We ran PBE on hexagonal ordered Al0.5In0.5 (P-6m2) and found that its volume is 22.6 Å³ per atom. When tetragonal lithium zinc antimonide (P4/nmm) (+1% biaxial strain in the (100) plane) is calculated with rev-vdW-DF2 (remark: doubtful), the density of states within about 0.2 eV of the Fermi level is 0.082 states/eV per atom. We ran rev-vdW-DF2 on GaB2N2P (Cm) (at 15 GPa) and found that its volume is 10.5 Å³ per atom. We ran PBEsol on orthorhombic MnPdF4 (Cmmm) (spins alternating (010) planes) and found that its magnetic moment is 0.00 μB per atom. We ran PBE on hexagonal pentatantalum trisilicide (P63/mcm) and found that its lattice constant a is 7.525 Å, its lattice constant c is 5.275 Å, its density is 12.70 g/cm³, its mean distance to the nearest neighbour is 2.611 Å, its shortest distance from Si to its first shell of neighbours is 2.603 Å and its longest distance from Si to its first shell of neighbours is 3.070 Å. Experiment gives it a = 7.459, c = 5.215 Å (Mn5Si3 type, Nowotny phase) and a density of 13.06 g/cm³ (hexagonal, theoretical density). We ran PET-MAD-S 1.6 (machine-learned potential) on trigonal AuNiPdSn (P3m1) (+2.4% biaxial strain in the (11-20) plane) and found that its volume is 18.4 Å³ per atom. We ran r2SCANh on orthorhombic TaVO5 (Pmc21) (on the lattice of TaNbO5) and found that its calculated band gap is 2.33 eV. We ran PBE on monoclinic TiW2NbO8 (P2/m) (+1% biaxial strain in the (010) plane) and found that its calculated band gap is 0.00 eV. When trigonal ordered ZnS0.5Te0.5 (P3m1) is calculated with PBEsol, the calculated smallest direct gap is 0.347 eV. When Bi2Te3-type indium(III) telluride is calculated with PBE+D3(BJ), the volume is 30.0 Å³ per atom. When In2Te3 (F-43m) is measured, the volume is 35.18 Å³/atom (diffraction). When rhombohedral KBiO2 (R-3m) is calculated with r2SCAN+SOC, the calculated band gap is 0.86 eV. We ran PBE on monoclinic Si2GeP4 (P21/m) and found that its formation energy is 0.13 eV per atom. When trigonal Ru5Rh (P-3m1) (-1.2% biaxial strain in the (0001) plane) is calculated with PBE, the volume is 13.6 Å³ per atom. When β-silicon nitride (-1.6% biaxial strain in the (10-10) plane) is calculated with PBEsol, the energy relative to the unstrained cell is 8.048 meV/atom and the mean in-plane stress, positive in tension is -7.836 GPa. When trigonal In2GaAl3N6 (P31m) (+2.4% uniaxial strain along [0001]) is calculated with r2SCAN, the electron effective mass is 0.19 electron masses. When tetragonal Hg3SnS2Te2 (P4/mmm) is calculated with HSE06, the calculated band gap is 0.00 eV. We ran PBE on CaF2-type cobalt disilicide and found that its density of states within about 0.2 eV of the Fermi level is 0.333 states/eV per atom and its mean Fermi velocity is 7.627 10⁵ m/s. When TiVN2 (R-3m) is calculated with TPSS (remark: doubtful: it includes the strain energy of another functional's geometry), the formation energy is -1.44 eV per atom. We ran PBE on rhombohedral ordered ZnSe0.2Te0.8 (R3m) and found that its volume is 28.6 Å³ per atom. When orthorhombic Ru2Si (Pnma) is calculated with SevenNet-l3i5 (machine-learned potential), the volume is 13.3 Å³ per atom. When cubic CuAuNiGa (F-43m) is calculated with SevenNet-l3i5 (machine-learned potential), the elastic constant C11 is 144.3 GPa, the elastic constant C12 is 160.8 GPa and the elastic constant C44 is 36.79 GPa. We ran PBEsol on BaCaHf2O6 (Fm-3m) (on the lattice of BaCaTi2O6) and found that its electron effective mass is 0.43 electron masses. When trigonal Ti2CrCN2 (P-3m1) (-0.75% biaxial strain in the (11-20) plane) is calculated with PET-OMat-S (machine-learned potential), the energy relative to the unstrained cell is 1.745 meV/atom and the mean in-plane stress, positive in tension is -3.933 GPa. We ran PBEsol on hexagonal Sc2Zr2Al3 (P6/mmm) (on the lattice of Sc2Ta2Al3) and found that its mean distance to the nearest neighbour is 2.713 Å and its mean distance from the Zr site to its 8 nearest neighbours is 2.866 Å.